At the r²SCAN+D3(BJ) level, a 2D slab of 1T-HfSe2 (thickness of 2 layers) shows an electron band mass of 0.38 mₑ. According to HSE, Ga2S2Se (space group I41md) has a theoretical largest E_g near the Fermi energy of 3.484 eV and a theoretical HOMO-LUMO gap of 3.484 eV. At the MS-B86bl level, Zr substituting for Hf (site 2 of 3) in Hf3TaN4 (space group Pmm2) (1 in 12) shows a density of states within about 0.4 eV of the Fermi energy of 0.311 states/eV per atom. According to r²SCAN+D3(BJ), substitutional aluminum on the magnesium site in Mg2Sc2Ir4B (space group I4/mmm) (substitution level 1/8) has a density of states within about 0.4 eV of the Fermi energy of 0.267 states/eV per atom. According to HSE06+D3(BJ), AsS (space group C2/m) has an atomic volume of 22.5 Å³/atom. When AsS (P21/c) is measured, the volume is 24.97 Å³/atom (293 K, diffraction). According to MACE-MPA-0 (machine-learned potential), Zr2Nb2C3 (space group R-3m) has an atomic volume of 13.8 Å³/atom. At the HSE level, substitutional oxygen on the chlorine site in a sheet of TeAsCl (substitution level 1/12) (remark: doubtful) shows an E_vac − E_CBM of 5.34 eV. At the GGA-PBEsol level, TaNb2Mo3 (space group Pmma) shows a density of states within about 0.4 eV of the Fermi energy of 0.732 states/eV per atom, a G_VRH of 82.04 GPa, a Young's modulus E in the Hill approximation of 220.5 GPa, a Poisson's ratio ν_H in the Hill approximation of 0.344, a polycrystalline longitudinal sound velocity of 5.567 km/s and a polycrystalline transverse sound velocity of 2.717 km/s. According to OFR2, In substituting for Si (site 3 of 4) in Ir3RhSi4 (space group Pm) (1 in 16) has a density of states within about 0.4 eV of the Fermi energy of 0.380 states/eV per atom. According to HSE, CuSn2(100) (space group Pnma) (film 8.0 angstroms in thickness) has an electron work function of 4.21 eV. At the r²SCAN level, Pt3Ag2(001) (space group I4/mmm) (film 10.1 angstroms in thickness) shows a surface energy γ of 1.10 J m⁻². At the r²SCAN+D3(BJ) level, a neutral indium antisite on the gold site in AuAg8In3 (space group P3m1) (simulation box of 48 atoms) (remark: doubtful) shows a density of states within about 0.4 eV of the Fermi energy of 0.234 states/eV per atom. According to r²SCAN, YTaN2(11-20) (space group P6_3/mmc) (film 4.7 angstroms in thickness) has a density of states within about 0.2 eV of the Fermi energy of 0.405 states/eV per atom. At the r²SCAN+SOC level, Au2SnBi2 (space group P2_1/m) (remark: doubtful) shows a density of states within about 0.2 eV of the Fermi energy of 0.371 states/eV per atom. According to HSE, the (100) surface of WRhPtNi (space group I-4m2) (3.8 Å film) (remark: doubtful: it includes the strain energy of another functional's geometry) has a surface energy γ of 2.70 J m⁻². At the HSE level, Pd3CuGa2(110) (space group P4/mmm) (film 4.4 angstroms in thickness) shows a density of states within about 0.2 eV of the Fermi energy of 0.345 states/eV per atom.